Calculated properties

Q: What does GW (G0W0@r2SCAN) give for CuBe$_{2}$GaTe$_{4}$ (I$\bar{4}$2m, tetragonal)?
A: The calculated smallest direct band-gap energy E$_{g}$,dir is 2.55 eV, the calculated band gap with SOC is 1.66 eV and the calculated direct band gap with SOC is 2.33 eV.

Task: estimate the GW (G0W0@r2SCAN) result for Cu$_{2}$MgSiS$_{4}$ (I$\bar{4}$2m, tetragonal).
Answer: calculated smallest direct band-gap energy E$_{g}$,dir 3.13 eV, calculated band gap with SOC 3.11 eV and calculated direct band gap with SOC 3.11 eV
In the lab, Cu2MgSiS4 (Pmn21) shows a band gap of 3.2 eV (powder, UV/Vis/NIR diffuse reflectance) and an optical gap of 3.2 eV (at an unstated temperature, by diffuse reflectance).

Task: estimate the G0W0@HSE06 result for IrSb3 (Im-3) (on the r2SCAN structure).
Answer: calculated smallest direct band-gap energy E$_{g}$,dir 0.62 eV

Q: What does B3LYP give for monoclinic bismuth manganite (C2/c, monoclinic)?
A: The calculated smallest direct band-gap energy E$_{g}$,dir is 2.67 eV.
Measurements on BiMnO3 (C2/c) find a band gap of 0.9 eV (monoclinic distorted perovskite, powder, soft X-ray emission and absorption).

Task: estimate the GLLB-SC result for spinel mercury indium sulfide (with r2SCAN cell and atomic positions).
Answer: calculated smallest direct band-gap energy E$_{g}$,dir 1.48 eV
When HgIn2S4 (Fd-3m) is measured, the smallest direct gap is 1.75 eV (optical reflection).

Task: estimate the GW (G0W0@r2SCAN) result for G-type lanthanum disilicate.
Answer: calculated smallest direct band-gap energy E$_{g}$,dir 7.81 eV, calculated band gap with SOC 7.80 eV and calculated direct band gap with SOC 7.80 eV

Q: What does GW (G0W0@r2SCAN) give for CuMg$_{2}$GaSe$_{4}$ (I$\bar{4}$2m, tetragonal)?
A: The calculated smallest direct band-gap energy E$_{g}$,dir is 2.41 eV, the calculated band gap with SOC is 2.39 eV and the calculated direct band gap with SOC is 2.39 eV.

Q: What does GW (G0W0@r2SCAN) give for SmCuO2 (R-3m) (remark: 4f levels left out)?
A: The calculated smallest direct band-gap energy E$_{g}$,dir is 4.28 eV, the Z factor at the valence band edge is 0.69 and the CBM quasiparticle weight Z is 0.80.